DFT results

Q: What does DFT-PBEsol give for ordered SrCaSn0.25Ge0.75 (Pm)?
A: The E_form is -0.6 eV per atom.

Task: estimate the GFN1-xTB (tight binding) result for Si on the B site (Si_B) (site 6 of 8) in B8N7P (Pm) (6.25% Si-doped) (remark: doubtful: this method may have relaxed the cell to another structure than the given one).
Answer: average DOS within approximately ±0.4 eV of the Fermi level 0.092 states/eV per atom

Task: estimate the DFT (r2SCAN) result for Si on the As site (Si_As) in NaCl-type tin arsenide (1 of 16 replaced).
Answer: average DOS within approximately ±0.4 eV of the Fermi level 0.346 states/eV per atom

Q: What does DFT (r2SCAN) give for a D022 VNi3(100) slab (d_slab = 5.2 Å) (remark: doubtful: it includes the strain energy of another functional's geometry)?
A: The surface energy σ is 3.0 J/m².

Task: estimate the DFT-PBEsol result for As on the Si site (As_Si) (next to 2 Mo, 5 Si and 3 W) in W2MoSi6 (C2/m) (1 of 30 replaced).
Answer: energy of substitution 1.1 eV

Q: What does PET-OMAD-S (machine-learned potential) give for a neutral native In interstitial (In_i) in indium nitride (InN) (I4/mmm) ((001) biaxial strain ε = -0.75%, 32-atom cell, In-rich limit)?
A: The formation enthalpy is 6.9 eV.

Experiment gives AlN (wurtzite, P63mc) an electron affinity of 1.9 eV (298 K).
Q: What does rVV10 give for a sheet of aluminum nitride (AlN) (P-6m2) (N = 4 layers) (remark: doubtful)?
A: The electron affinity χ is 3.5 eV.

Task: estimate the DFT-PBE result for a neutral vacant Hf site (Va_Hf) (15-fold site) in Hf5Ga3 (P63/mcm) (32-atom supercell, Ga-rich conditions) (remark: doubtful: it includes the strain energy of another functional's geometry).
Answer: formation enthalpy 2.8 eV

Task: estimate the MACE-MPA-0+D3(BJ) (machine-learned potential) result for a sheet of ordered Cd0.5Zn0.5Cl2 (C2/m) (1-layer).
Answer: cleaving energy 0.2 J/m²

Q: What does PET-OMat-S (machine-learned potential) give for ordered Mg0.4Hg0.2Zn0.4Te (R3m) (remark: without LO-TO splitting)?
A: The maximum zone-center phonon frequency (no LO-TO splitting) is 273 1/cm.

Task: estimate the DFT-PBEsol result for Ag on the Pb site (Ag_Pb) in PbSnSTe (R3m) (1 of 7 replaced).
Answer: lattice constant a 4.279 angstrom, unit cell dimension c 20.90 angstrom, mean dopant-site bond length (CN = 6) 2.957 angstrom and per-atom volume change ΔV/V0 -2.748 %

Q: What does DFT-PBEsol give for neutral antisite Hf on the Zr sublattice (Hf_Zr) in ordered Hf0.5Zr0.25Ti0.25N (P2/m) (simulation box of 32 atoms)?
A: The average DOS within approximately ±0.4 eV of the Fermi level is 0.376 states/eV per atom.

Task: estimate the DFT-PBEsol result for B on the Si site (B_Si) (next to 4 Si) in ordered Ge0.25Si0.75 (P2/m) (1 of 24 replaced).
Answer: lattice constant a 6.354 angstrom, lattice parameter b 3.828 angstrom, unit cell dimension c 6.613 angstrom, mean dopant-site bond length (CN = 4) 2.062 angstrom and per-atom volume change ΔV/V0 -3.028 %

Task: estimate the DFT-PBEsol result for K3Na2Cl5 (Immm).
Answer: bulk modulus 21 GPa

Q: What does LAK give for ordered In0.8Ga0.2P0.4As0.6 (Imm2) (remark: doubtful: it includes the strain energy of another functional's geometry)?
A: The E_form is -0.4 eV per atom.

Q: What does DFT-PBEsol give for an ordered Si0.5Ge0.5(0001) slab (R-3m) (12.8 Å film with H-terminated surfaces)?
A: The electron affinity χ is 3.6 eV.

In experiments on the (0001) surface of Fe2O3 (R-3c), the work function is 5.4 eV (α, single crystal, (0001) face, polished and annealed).
Q: What does DFT-PBE give for the (0001) face of ferric oxide (Fe2O3) (R-3c) (d_slab = 6.6 Å)?
A: The WF is 4.2 eV.

Q: What does rev-vdW-DF2 give for a sheet of iron selenide (FeSe) (P4/nmm) (N = 2 layers) (remark: doubtful)?
A: The cleaving energy is 0.4 J/m².

Task: estimate the DFT-PBEsol result for ordered Sn0.5Si0.5O2 (C2221).
Answer: E_form -2.1 eV per atom

Q: What does DFT (r2SCAN) give for the (100) face of diplatinum silicide (Pt2Si) (I4/mmm) (d_slab = 9.8 Å) (remark: doubtful)?
A: The average DOS within approximately ±0.2 eV of the Fermi level is 0.408 states/eV per atom.

Q: What does DFT-PBE give for ordered InP0.5Sb0.5 (Pmn21)?
A: The theoretical E_gap is 0.0 eV.

Q: What does PET-OMat-S (machine-learned potential) give for TiWO4 (Pc)?
A: The Hill shear modulus is 77.31 GPa, the aggregate Young's modulus Y (VRH) is 199.6 GPa, the maximum phonon frequency at Γ (simulation cell) is 742.5 1/cm, the VRH Poisson's ratio is 0.291, the vL (polycrystal) is 5.930 km/s and the aggregate shear-wave velocity VS is 3.220 km/s.

Q: What does DFT-PBE give for neutral antisite Ga on the Al sublattice (Ga_Al) in ScGaAlN3 (Imm2) (simulation box of 30 atoms)?
A: The mean radial shift ⟨Δr⟩ of the defect's first neighbours (negative if inward) is 0.053 angstrom and the largest atomic shift in the host crystal is 0.071 angstrom.

Task: estimate the DFT-PBEsol result for Bi2FeAlO6 (R3).
Answer: largest single-site spin moment (m_max) 3.950 μB

Task: estimate the DFT-PBEsol result for an ordered K0.8Na0.2Cl(001) slab (I4/m) (d_slab = 12.3 Å).
Answer: electron affinity χ 1.3 eV

In experiments on ZrS2 (P-3m1), the formation enthalpy is -135.3 kcal/mol (298 K).
Q: What does r²SCAN+D3(BJ) give for ZrS2 (P21/c)?
A: The E_form is -1.9 eV per atom.

Task: estimate the DFT-PBEsol result for a neutral vacant O site (Va_O) (site 3 of 6) in ordered Hf0.25Zr0.75O2 (Amm2) (24-site supercell, all Δμ = 0 relative to the elemental phases).
Answer: formation enthalpy 6.1 eV

In experiments on GaSe (R3m), the band gap is 2.0 eV.
Q: What does PBE0@PBE give for gamma-gallium selenide (R3m)?
A: The theoretical E_gap is 1.9 eV.

Q: What does DFT (r2SCAN) give for a neutral vacant Cd site (Va_Cd) in Cd2ZnS3 (Imm2) (simulation box of 30 atoms)?
A: The mean radial shift ⟨Δr⟩ of the defect's first neighbours (negative if inward) is -0.085 angstrom and the largest atomic shift in the host crystal is 0.174 angstrom.

Q: What does PBE+D3(BJ) give for a sheet of Zn2PBr (P3m1) (1-layer)?
A: The E_form is -0.3 eV per atom.

In experiments on MgAu (Pm-3m), the volume is 17.31 Å³/atom (diffraction).
Q: What does vdW-DF-cx give for B2 MgAu (Pm-3m)?
A: The cell volume per atom is 18 Å^3/atom.

Q: What does DFT-PBE give for Cd on the Ag site (Cd_Ag) (next to 2 Br and 4 Cl) in ordered AgCl0.5Br0.5 (Imma) (1 of 16 replaced)?
A: The energy of substitution is -0.1 eV.